* ReMoTe4 (P-6m2): rev-vdW-DF2 volume 25.5 Å³ per atom
* Cu5In3O4 (C2/m), at 10 GPa: MACE-MPA-0 (machine-learned potential) volume 14.0 Å³ per atom
* NaTl-type LiCd (Fd-3m): GGA-PBEsol volume 18.0 Å³ per atom
* Cs2Ge2Br3I3 (Cm): PET-OMat-S (machine-learned potential) volume 43.0 Å³ per atom
* monoclinic aluminum orthoniobate (C2/m), +0.5% [001] uniaxial strain: GGA-PBEsol volume 11.8 Å³ per atom
* MoWS3Se (P3m1), +0.8% isotropic strain within the (0001) plane: rev-vdW-DF2 volume 18.8 Å³ per atom
* SnHfSi2O8 (I-4m2), +2% isotropic strain within the (110) plane: GGA-PBE volume 11.3 Å³ per atom
* BaScIr6Si4 (P6/mmm), at 6 GPa: GGA-PBEsol volume 16.0 Å³ per atom
* LuInO3 (P3m1): GGA-PBE volume 12.8 Å³ per atom
* In2Ag2SeTe3 (P1): PET-MAD-S 1.6 (machine-learned potential) volume 32.4 Å³ per atom
* AgNaTe (P4/nmm): GGA-PBE volume 26.2 Å³ per atom
* theta-tantalum(III) nitride (P-6m2): GGA-PBE volume 10.9 Å³ per atom [experimental value: volume 10.78 Å³/atom (diffraction)]